Computed values

Formula  Space group  System  lab value  Method  Remark  Result
TiCoGa5  P4/mmm  -  -  PBE  -  N(E) within ~0.2 eV of EF 0.420 states/eV per atom
Mo4SSe7  Cm  -  -  PET-MAD-S 1.6+D3(BJ) (machine-learned potential)  -  mean atomic volume 20.4 Å³ per atom
Zr5CuSn3  P63/mcm  -2% uniaxial strain along [11-20]  -  PET-OMAD-S (machine-learned potential)  -  elastic strain energy 4.506 meV/atom; σ (uniaxial, tension positive) -3.596 GPa
W3MoSe4Te4  Cm  -  -  PBE+D3(BJ)  -  shortest Mo–neighbor distance in the first coordination shell 2.541 Å; longest Mo–neighbour distance in the first coordination sphere 2.702 Å
cubic barium zirconate  -  -  volume = 14.73 Å³/atom (diffraction)  PBE  -  mean atomic volume 15.1 Å³ per atom
TaMoCuAl5  P4/mmm  biaxial ε∥ = -1%, (001) plane  -  PBEsol  -  mean atomic volume 14.7 Å³ per atom
PdPtGe2  Pmc2_1  -  -  PBEsol  -  mean atomic volume 16.0 Å³ per atom
MoReSe4  -  2D sheet  -  PW91  -  E_vac − EF 4.34 eV
B1 potassium fluoride  -  -  static permittivity = 5.5 (table mostly at 300 K)  PBE  -  static k value 6.5
Bi2Te2Se  -  sheet, +2% biaxial strain in its plane  -  HSE06@PBE  -  theoretical direct band gap 1.706 eV
Mn2SnMoO7  Cm  biaxial ε∥ = +2%, (001) plane  -  LDA  doubtful  average electron effective mass 1.64 m0
Co3Pd  Imm2  alternating spin-up and spin-down (100) planes  -  PBEsol  -  net spin moment 0.00 μB per atom
Ta6BSi2  P-62m  -  -  PBE  -  D_calc 13.66 g/cm³; average nearest-neighbor distance ⟨dNN⟩ 2.556 Å; unit-cell edge length a 6.935 Å; c lattice constant 3.363 Å; average Ta-site bond length (first coordination sphere) 2.775 Å
LaN  P63mc  on the lattice of AcN  -  HSE06  -  theoretical energy band gap 2.18 eV
NaKCl2  R-3m  -  -  PBE  -  theoretical energy band gap 4.95 eV
MgAg2CrF7  Imma  -  -  PBE+U  -  mean atomic volume 13.8 Å³ per atom
SrPbSn2O6  Amm2  +1.5% [010] uniaxial strain  -  PBE  -  mean atomic volume 14.1 Å³ per atom
rock-salt barium selenide  Fm-3m  biaxial ε∥ = -0.75%, (001) plane  unstrained BaSe (Fm-3m): band gap = 3.6 eV  HSE06@PBE  -  theoretical energy band gap 2.69 eV
InC  Fm-3m  -  -  rSCAN  -  mean atomic volume 13.6 Å³ per atom
Li3SrAlTe4  P-43m  biaxial ε∥ = -2%, (001) plane  -  PBE  -  mean atomic volume 31.2 Å³ per atom
Al5InWO12  P1  biaxial ε∥ = -0.5%, (001) plane  -  PBEsol  doubtful  mh* (harmonic average over directions) 3.373 m0
Pt2CuIn  P4/mmm  +2% [100] uniaxial strain  -  PBEsol  doubtful  mean Fermi velocity ⟨vF⟩ 5.600 10⁵ m/s
HfSnGe2O8  Cmm2  -  -  MACE-MPA-0+D3(BJ) (machine-learned potential)  -  lowest ω_opt(Γ) (< 0 if imaginary) 108.0 cm⁻¹
Pb2ZrTiO6  R3m  -  -  SevenNet-l3i5 (machine-learned potential)  -  mean atomic volume 14.0 Å³ per atom